Computed values

r²SCAN predicts that trigonal Zn2CdTeIBr3 [P3m1] (remark: without spin-orbit coupling) has a calculated band gap Eg of 0.00 eV. r2SCAN+U predicts that tetragonal NiHgK4O4 [I41/amd] has a calculated band gap Eg of 2.29 eV. As measured, CrB (Cmcm) has a band gap of 0 eV (orthorhombic, Bf type, metallic, no gap). PBEsol predicts that orthorhombic CrB has a calculated band gap Eg of 0.00 eV. HSE06 gives RbPrCdS3 [Cmcm] (remark: 4f levels left out) a calculated band gap Eg of 3.44 eV. HSE06 gives cubic Cd3HgSe4 [P-43m] a calculated band gap Eg of 1.06 eV. PBEsol gives tetragonal Ir2PtO6 [P42/mnm] a calculated band gap Eg of 0.00 eV. In experiments on Sn3N4 (Fd-3m), the band gap is 1.6 eV (powder, soft X-ray absorption and emission spectroscopy). HSE06 gives spinel Sn3N4 a calculated band gap Eg of 1.64 eV. HSE06 predicts that spinel Rh2MgO4 [Fd-3m] has a calculated band gap Eg of 3.12 eV. r²SCAN predicts that Zr5O2N [C2/c] has a calculated band gap Eg of 0.00 eV. As measured, InTlS2 (C2/c) has a band gap of 2.2 eV (indirect). HSE06 gives TlSe-type InTlS2 a calculated band gap Eg of 1.40 eV. PBEsol predicts that BaThN4 [C2] has a calculated band gap Eg of 0.00 eV. HSE06 predicts that tetragonal Zn4Ge3Se10 [I-42d] has a calculated band gap Eg of 2.12 eV. r²SCAN gives cubic GaLi3H [Pm-3m] a calculated band gap Eg of 0.00 eV. DD-r2SCANH with spin-orbit coupling gives orthorhombic HfCs2O3 [Cmcm] a calculated band gap Eg of 6.99 eV. r²SCAN gives trigonal CuLuTe2 [P3m1] a calculated band gap Eg of 0.90 eV. HSE06 gives tetragonal BeGeS2Cl2 [I41/a] a calculated band gap Eg of 4.11 eV. HSE06 gives orthorhombic Ru4ThAs10P2 [Pmmm] a calculated band gap Eg of 0.32 eV. G0W0 with spin-orbit coupling gives trigonal Rb2Mo3O12Te [P31c] a calculated band gap Eg of 4.55 eV. HSE06 predicts that trigonal HfNS [P-3m1] has a calculated band gap Eg of 0.72 eV. In the lab, InTlSe2 (I4/mcm) shows a band gap of 1.12 eV (thermal gap from electrical transport). HSE06 predicts that rhombohedral InTlSe2 [R-3m] has a calculated band gap Eg of 0.43 eV. G0W0 with spin-orbit coupling gives trigonal Nb2PbO6 [P-31m] a calculated band gap Eg of 3.45 eV. DD-r2SCANH gives tetragonal BeCN2 [I-42d] a calculated band gap Eg of 7.04 eV. r2SCAN+U gives cubic Ta4Cu3O12 [Im-3] a calculated band gap Eg of 0.00 eV. vdW-DF3-opt2 predicts that tetragonal Cs2Cl [P4/mmm] has a calculated band gap Eg of 0.00 eV. r2SCANh predicts that trigonal Ti3ZrZn4N8 [P3m1] has a calculated band gap Eg of 2.19 eV. HSE06 gives monoclinic Zn2Ag2SiO5 [C2] a calculated band gap Eg of 1.87 eV. HSE06 predicts that cubic SnCa6O8 [Fm-3m] has a calculated band gap Eg of 4.92 eV. r2SCANh predicts that orthorhombic Hg2NaKSb2Te6 [Pmn21] has a calculated band gap Eg of 1.68 eV. HSE06 predicts that orthorhombic AlK5O4 [Pca21] has a calculated band gap Eg of 3.77 eV. Experiment gives As2TeSe2 (amorphous) an optical gap of 1.0 eV (298 K, photon energy where absorption coefficient is about 8 cm-1, optical transmission). HSE06+D3 gives rhombohedral As2TeSe2 [R-3m] a calculated band gap Eg of 0.39 eV. HSE06 gives monoclinic Ca2BO3Cl [P21/c] a calculated band gap Eg of 6.34 eV. r²SCAN predicts that cubic CuLiTe [F-43m] has a calculated band gap Eg of 1.40 eV.